La4SbSe2S [Imma], (110) surface, 15.2 Å film | LDA | workfunction: 3.12 eV
pyrochlore-type indium disilicate | vdW-DF | mh* (harmonic average over directions): 1.610 m_0
Ca2AuP [Cm] | HSE06 | cell volume per atom: 27.6 Å^3/atom
Si6Ge5S [Pm], middle pair | PBEsol | defect pairing energy (negative when pairing is favourable): -0.137 eV
BiRhBr6, neutral Rh vacancy in a sheet, 32-atom cell | r2SCAN | IP: 6.91 eV
HfTa3V4C8 [Pm], Mo substituting for V (site 2 of 4), 1 in 8 | PET-OMat-S (machine-learned potential) | substitution energy E_sub: 0.91 eV
monoclinic Mn₃InGaAl [No. 6] | MACE-MPA-0 (machine-learned potential) (remark: doubtful: it relaxed to a cell whose proportions differ from the given one's by over 8%) | cell volume per atom: 14.8 Å^3/atom
Rb2CdNiF6 [Fm-3m], neutral F vacancy, 30-atom cell | PBEsol+U (remark: not the ground state) | net spin magnetic moment per cell: 5.001 Bohr magnetons | largest on-site spin moment: 1.769 Bohr magnetons
monoclinic Sr₂ZnNAs [No. 11], (010)-oriented surface, slab thickness = 8.0 Å | MS-PBEl | electron affinity χ: 2.35 eV
orthorhombic Ge₃C₂ [No. 44], (110)-oriented surface, slab thickness = 11.4 Å | LDA (remark: doubtful: it includes the strain energy of another functional's geometry) | surface energy γ: 1.86 J m-2
cubic Laves phase NbCo₂, substitutional Sb on the Co site (SbCo), with 6.25% antimony | r2SCAN | cell parameter a: 6.753 Å | mean distance between the dopant and its 6 nearest neighbours: 2.476 Å | relative variation of the volume per atom: 3.596 %
orthorhombic BaZnO₂ (barium zincate) [No. 62], (100)-oriented surface, slab thickness = 9.0 Å | HISS+SOC | calculated Eg (direct): 3.057 eV
monoclinic AuBiO₂ [No. 11], (010)-oriented surface, slab thickness = 10.9 Å | HISS | calculated electronic band gap: 2.65 eV
tetragonal AmOCl (americium oxychloride) [No. 129] | HSE06 | largest on-site spin moment: 5.972 Bohr magnetons
In3AlNP3 [R3m], neutral Al vacancy (site 2 of 2), 48-atom cell | r2SCAN | average outward relaxation of the first-neighbor shell around the defect: -0.649 Å | maximum displacement of a host atom from its unrelaxed position: 2.199 Å
monoclinic ordered MgCu₂Si₀.₅Ge₀.₅S₃Se [No. 8] | SevenNet-0 (machine-learned potential) | bulk elastic modulus: 67 GPa
orthorhombic La₂IrPt₃Ga₄ [No. 21], substitutional Si on the Ga site (SiGa) (site 3 of 3), site fraction 1/12 | PET-OMat-S (machine-learned potential) | substitution energy E_sub: -0.80 eV
tetragonal VPt [No. 123] | r²SCAN+SOC | cell volume per atom: 14.0 Å^3/atom; vs experiment: volume 14.08 Å³/atom (diffraction)
Rh2O3(II)-type Fe2O3 [Pbcn] | HSE06 | largest on-site spin moment: 4.181 Bohr magnetons; vs experiment: Fe2O3 (α, corundum, R-3c): ordered moment 5 μB (for Fe)
trigonal Mg₂HfPt₃ [No. 164], (101̄0)-oriented surface, slab thickness = 11.8 Å | HSE06 | workfunction: 3.75 eV
Nb8ReN9 [Cm], close pair | r2SCAN (remark: doubtful) | defect pairing energy (negative when pairing is favourable): 0.795 eV
chalcopyrite CuAlSe2 [I-42d], Ti substituting for Cu, 1 in 10 | PBEsol (remark: doubtful) | substitution energy E_sub: 1.12 eV
L12 AuAg₃ | HISS | DOS near EF (about ±0.4 eV): 0.234 states/eV per atom
Ti3Pd5 [P4/mmm] | rMS-RPBEl | DOS near EF (about ±0.4 eV): 0.683 states/eV per atom